Simulation summary

In experiments on ZrSiO4 (phase not stated), the band gap is 6.5 eV.
Task: estimate the rSCAN result for zirconium orthosilicate (space group P4/nbm, no. 125).
Answer: calculated electronic band gap 3.86 eV

Q: What does PBEsol give for AuPdSn₂ (space group P3̄1m, no. 162) (at p = 4 GPa)?
A: The atomic volume is 20.2 Å³ per atom.

Q: What does SCAN give for O₈Ti₂VW (space group C222, no. 21) (+3.6% strain along the [010] axis, no transverse cell relaxation)?
A: The net magnetic moment μ is 0.25 μB/atom.

Q: What does PBEsol give for magnesium metavanadate (space group C2/m, no. 12) (at p = 4 GPa)?
A: The calculated electronic band gap is 2.49 eV.

Task: estimate the PBE+U result for Sr4Y2Ni2O9 (space group Fmmm).
Answer: atomic volume 16.8 Å³ per atom

As measured, InBr (Cmcm) has a volume of 32.67 Å³/atom (diffraction).
Q: What does PBE give for indium(I) bromide (space group Pm3̄m, no. 221)?
A: The atomic volume is 32.2 Å³ per atom.

Task: estimate the PBEsol result for HgZnTe2 (space group R3m) (+2% biaxial strain in the (0001) plane).
Answer: (0001) out-of-plane strain -1.435 %

Q: What does LDA give for C₄Ge₂Pb₃Sn₃ (space group P3m1, no. 156)?
A: The DOS near EF (about ±0.4 eV) is 0.211 states/eV per atom.

Task: estimate the PBEsol result for BiNb₆Sb (space group Pm3̄, no. 200) (+4.5% [001]/[110] shear strain).
Answer: DOS near EF (about ±0.2 eV) 0.516 states/eV per atom, E(ε) − E(0) 8.393 meV atom⁻¹ and shear stress 3.172 GPa

Q: What does PBE+U give for LiMnPO4 (space group Pnma)?
A: The ΔHf is -2.64 eV per atom.

Task: estimate the PBEsol result for C₄Nb₃Ta₃Ti₂ (space group P3m1, no. 156) (uniaxial strain ∥ [0001]: -1%).
Answer: atomic volume 13.4 Å³ per atom

Task: estimate the PET-OMat-S (machine-learned potential) result for Bi₃LiSe₆Tl₂ (space group C2/m, no. 12).
Answer: min. optical phonon freq. at Γ (imag. as negative) -80.68 cm^-1

Task: estimate the LAK result for HfO₂PbS (space group P4/mmm, no. 123) (at p = 12 GPa).
Answer: calculated minimum direct band gap 2.064 eV

Q: What does PBEsol give for AlLa₂NiO₆ (space group P4/mmm, no. 123)?
A: The atomic volume is 10.8 Å³ per atom.

Q: What does PW91 give for O₆Pb₂TaY (space group Amm2, no. 38)?
A: The calculated electronic band gap is 2.75 eV.

Q: What does r2SCAN give for a sheet of HO₃PSn (+2.25% in-plane uniaxial strain perpendicular to the shortest lattice vector)?
A: The direction-averaged hole mass mh (harmonic mean) is 1.958 mₑ, the E(ε) − E(0) is -0.068 meV atom⁻¹ and the uniaxial membrane stress (negative in compression) is 0.175 N/m.

Task: estimate the revPBE result for C15 TaV₂.
Answer: DOS near EF (about ±0.2 eV) 1.380 states/eV per atom

Task: estimate the PBEsol result for copper gallium selenide (space group P4/mmm, no. 123) (uniaxial strain ∥ [001]: +1.5%) (remark: doubtful).
Answer: average transverse strain -0.292 %

Q: What does PBEsol give for TaNbO5 (space group Pmc21) (-1.2% biaxial strain in the (010) plane)?
A: The unit cell dimension a is 3.516 Å, the lattice parameter b is 5.683 Å, the cell parameter along the c axis is 11.83 Å, the D_calc is 4.973 g/cc, the average distance from each atom to its closest neighbor is 1.855 Å and the shortest Ta nearest-neighbour distance is 1.817 Å.

In experiments on W2C (phase not stated), the formation enthalpy is -26 kJ/mol (298 K).
Q: What does PBEsol give for zeta-Fe2N-type tungsten semicarbide?
A: The ΔHf is -0.09 eV per atom.

Q: What does PBE give for AgAl₂CuS₄ (space group I4̄, no. 82) (in the AgCuGa₂S₄ lattice)?
A: The average distance from each atom to its closest neighbor is 2.335 Å and the average nearest-neighbor distance at the 4-coordinate Al site is 2.296 Å.

Task: estimate the PBEsol result for ZrTiMo4N6 (space group P-3m1) (+1.5% biaxial strain in the (0001) plane).
Answer: DOS near EF (about ±0.4 eV) 0.387 states/eV per atom, E(ε) − E(0) 8.567 meV atom⁻¹ and average in-plane stress (σxx + σyy)/2 (tensile > 0) 8.943 GPa

Experimentally, AgI2Tl (I4/mcm) has a volume of 33.30 Å³/atom (diffraction).
Task: estimate the PBE result for AgI₂Tl (space group P4/mmm, no. 123).
Answer: atomic volume 33.3 Å³ per atom

As measured, NaCl (Fm-3m) has a highest zone-centre phonon of 164 cm⁻¹ (film, far-infrared transmission).
Q: What does MS2 give for rock-salt NaCl (space group Fm3̄m, no. 225) (remark: without LO-TO splitting)?
A: The top zone-centre optical mode is 174 cm^-1.